First-principles data

monoclinic Ga2Ge2O7 in C2/m by HSE06 → calculated energy band gap 4.5 eV
orthorhombic LaAl2N3 in Cmc21 by r2SCAN+rVV10 → calculated energy band gap 2.1 eV
triclinic Tl2ReTcS4 in P1 by G0W0 with spin-orbit coupling → calculated energy band gap 1.1 eV
Cu3In2AlO6 in C2/m by HSE06 → calculated energy band gap 2.1 eV
rhombohedral MgGa2N2 in R-3m by HSE06 → calculated energy band gap 2.4 eV
hexagonal Rb5CuAs2 in P63/mmc by HSE06 → calculated energy band gap 0.7 eV
cubic LiTiRu2 in Fm-3m by r²SCAN → calculated energy band gap 0.0 eV
gamma-NaAsSe2 by DD-r2SCANH with spin-orbit coupling → calculated energy band gap 2.0 eV [lab value: band gap 1.75 eV (powder, optical absorption edge)]
SnO in R-3 by r²SCAN → calculated energy band gap 2.1 eV [lab value: SnO (P4/nmm): band gap 0.7 eV (indirect, approximate)]
tetragonal (As2)(As4S4) in P-4m2 by HSE06+D3 → calculated energy band gap 2.1 eV
RbTlEr4Ta2W4O24 in C2 by PBE0 (remark: 4f levels left out) → calculated energy band gap 5.2 eV
tetragonal ZnBe2Te3 in I-4m2 by DD-r2SCANH with spin-orbit coupling → calculated energy band gap 2.7 eV
trigonal ZrNbC2 in P-3m1 by r²SCAN → calculated energy band gap 0.0 eV
monoclinic CaBeSiO4 in Cc by HSE06 → calculated energy band gap 6.7 eV
triclinic Cd2Te3O8 in P1 by HSE06 → calculated energy band gap 4.6 eV
CuTi6NbN8 in Fm-3m by r²SCAN → calculated energy band gap 0.0 eV
Rb3Ag2GaSeS3 in P21/c by HSE06 → calculated energy band gap 2.9 eV
inverse spinel MgIn2O4 in Imma by HSE06 → calculated energy band gap 3.0 eV
orthorhombic ScTi2N3 in Immm by PBEsol → calculated energy band gap 0.0 eV
hexagonal Ag3Au2Sb in P-62m by r2SCAN+rVV10 → calculated energy band gap 0.0 eV
rhombohedral Li2BiSbS4 in R-3m by HSE06 → calculated energy band gap 1.6 eV
tetragonal La3NiSe4 in I-42d by r²SCAN → calculated energy band gap 0.0 eV
monoclinic Ag2HgO2 in P21/c by HSE06 → calculated energy band gap 1.8 eV
LaP3N6 in Pa-3 by r²SCAN → calculated energy band gap 3.3 eV